## MgY2 (I4/mmm), (100) biaxial strain, ε∥ = +2.25%, ε⊥ = 0
mTASK results
computed VBM–CBM gap: 0.0 eV

## chalcopyrite silver gallium sulfide (I-42d), ε_biax = +0.8% in the (100) plane
evGW0@r²SCAN results
computed VBM–CBM gap: 2.4 eV
experiment: unstrained AgGaS2 (I-42d): band gap = 2.73 eV